| compound | space group | case | lab value | theory | remark | result |
|---|---|---|---|---|---|---|
| Si(SO4)2 | R-3 | - | - | r²SCAN+D4 | - | E_form -1.71 eV atom⁻¹ |
| LaPtP | P63/mmc | (10-12) surface | - | r²SCAN+rVV10 | - | WF 3.60 eV |
| (111)-oriented lead dioxide surface | Fm-3m | - | - | r²SCAN+rVV10 | - | E_surf 0.85 J m-2 |
| (11-1)-oriented AcThB2C2 surface | P2/m | - | - | r²SCAN | - | WF 2.36 eV |
| TbTh2Al6 | P6/mmm | - | - | r²SCAN | - | E_form -0.50 eV atom⁻¹ |
| magnesium thioaluminate | R-3m | - | MgAl2S4 (Pnma): volume 19.10 Å³/atom (diffraction) | r²SCAN | - | average volume per atom 21.1 Å3/atom |
| Tl2Cu2ThSe4 | C2/m | - | - | HSE06 | - | calculated band gap Eg 1.75 eV |
| BaAgScTe3 | Cmcm | - | - | r²SCAN+rVV10 | - | magnetic moment 0.00 μB/atom |
| MnRuAs | P-62m | - | - | r²SCAN | - | E_form -0.39 eV atom⁻¹ |
| LuTi2Si | Cmcm | - | - | r²SCAN | - | E_form -0.53 eV atom⁻¹ |
| ZrPtGa | P-62m | - | - | r²SCAN | - | average volume per atom 17.6 Å3/atom |
| Mg8Os3SiH18 | Pm-3m | Li_Mg | - | the study of a defect in HSE06 (on r²SCAN's structures) | - | HSE06 defect acceptor level above the VBM 0.81 eV; HSE06 trap depth of the deepest defect level, relative to the nearest band edge 0.81 eV |
| BaAuBi | F-43m | (100) surface | - | PBE | - | WF 3.32 eV |
| PrRuSi | P4/nmm | - | - | r²SCAN | - | E_form -0.82 eV atom⁻¹ |
| TaReO6 | P2_1 | - | - | r²SCAN | - | magnetic moment 0.00 μB/atom |
| Sr2BiGaO6 | P21/c | - | - | r²SCAN | no self-trapped carrier was found | energy gain on self-trapping of an excess electron 0.00 eV |
| Sr7Cu4S4 | P-3m1 | - | - | PBE | - | density 3.98 g/cm3; energy above the convex hull of competing phases 22 meV/atom; cohesive energy (E_coh) 3.69 eV atom⁻¹; Fermi-level density of states 0.22 per eV per atom |
| Cs2PdPt2S4 | Fddd | - | - | r²SCAN+rVV10 | - | average volume per atom 26.1 Å3/atom |
| (01-11)-oriented TiW2Os3N2 surface | P-3m1 | - | - | r²SCAN | - | E_surf 3.06 J m-2 |
| Na7Dy3Cl16 | P-1 | - | - | r²SCAN+rVV10 | 4f levels left out | calculated band gap Eg 5.47 eV |
| ScAs2Te2 | R-3m | (0001) surface | - | r²SCAN+rVV10 | - | E_surf 0.27 J m-2 |
| ZnPoO3 | R3c | - | - | r²SCAN+D4 | - | magnetic moment 0.00 μB/atom |
| lanthanum niobate | I4_1/amd | - | LaNbO4 (monoclinic, C2/c): density 5.906 g/cm³ (powder, X-ray density, XRD unit cell) | r²SCAN | - | density 4.96 g/cm3; energy above the convex hull of competing phases 77 meV/atom; cohesive energy (E_coh) 6.97 eV atom⁻¹ |
| Ca3Mg5Cu2P6 | P3m1 | - | - | r²SCAN+rVV10 | - | magnetic moment 0.00 μB/atom |